L21 Co2TiAl; MS2 (remark: in its own antiferromagnetic order); net spin moment 0.00 μ_B/atom; vs expt.: saturation moment per atom = 0.177 μB (L2_1)
monoclinic CaB3O3(OH)5·4H2O (P21/c); PBE; elastic stiffness c33 50.4 GPa; elastic stiffness c44 16.9 GPa; elastic stiffness c66 15.7 GPa
monoclinic LaVI5O16 (P21/c); PBE0; calculated energy gap 4.52 eV
Li3BO3 (P21/c); PBE0; mean atomic volume 8.6 Å3/atom; vs expt.: volume = 8.74 Å³/atom (diffraction)